1. Ag₂InGaSe₂Te₂ (space group C2), under biaxial strain of +2% in the (001) plane: HSE06 longest Se–neighbour distance in the first coordination sphere 2.795 Å, (001) out-of-plane strain -1.593 %
2. La₂Ni₂Zn (space group Immm): LDA (remark: doubtful: it includes the strain energy of another functional's geometry) ΔH_f -0.32 eV per atom
3. Ba4AsP (space group P4/mmm): r²SCAN V/N 39.0 Å³/atom
4. YFCl₂ (space group P6₃/mmc): HSE06+D3 V/N 21.7 Å³/atom
5. InSnF₅ (space group Immm): SevenNet-0 (machine-learned potential) V/N 20.9 Å³/atom
6. Ti4C3N (space group Cmmm): HSE06 (remark: doubtful: it includes the strain energy of another functional's geometry) ΔH_f -1.27 eV per atom
7. NaMoTl₂F₆ (space group Fm3̄m), (111) biaxial strain, ε_∥ = +2%, ε_⊥ = 0: HSE06 calculated band-gap energy 2.66 eV
8. LaSc₃ (space group P6̄m2): r²SCAN V/N 27.7 Å³/atom
9. MgGaTlSe2Te2 (space group C2), +3% shear strain between [001] and [010]: GGA-PBEsol minimum optical phonon frequency ω_min at the Γ point (imaginary modes negative) 47.16 cm⁻¹
10. Li₄Mg₂ZnCdAs₄ (space group I4̄2m): MN15-L (remark: doubtful) CBM effective mass 0.32 m_0
11. rhombohedral perovskite LaCuO₃: r²SCAN V/N 11.5 Å³/atom [expt.: volume 11.54 Å³/atom (diffraction)]
12. Sn₂HfF₈ (space group C2/m): HSE06 calculated band-gap energy 5.07 eV